Simulation summary

Calculations on orthorhombic MoO3 with PBE+U (remark: it relaxed far from the starting structure; without LO-TO splitting) yield a highest optical phonon frequency at Γ of 1025 cm^-1. When it is measured, the highest zone-centre phonon is 992 cm⁻¹ (alpha, orthorhombic layered, 300 K, micro-Raman).
Calculations on ZnTe (F-43m) with r²SCAN+rVV10 (remark: without LO-TO splitting) yield a highest optical phonon frequency at Γ of 181 cm^-1. Experiment gives it a highest zone-centre phonon of 177 cm⁻¹ (zinc blende, single crystal, 300 K, off-resonance Raman).
With optB86b-vdW, we obtain for CdTe (remark: without LO-TO splitting) a highest optical phonon frequency at Γ of 137 cm^-1. In the lab, CdTe (F-43m) shows a highest zone-centre phonon of 141 cm⁻¹ (Raman scattering).
With PBE0, we obtain for tetragonal CaWO4 (remark: without LO-TO splitting) a highest optical phonon frequency at Γ of 949 cm^-1. Measurements on it find a highest zone-centre phonon of 911 cm⁻¹ (room-temperature Raman scattering).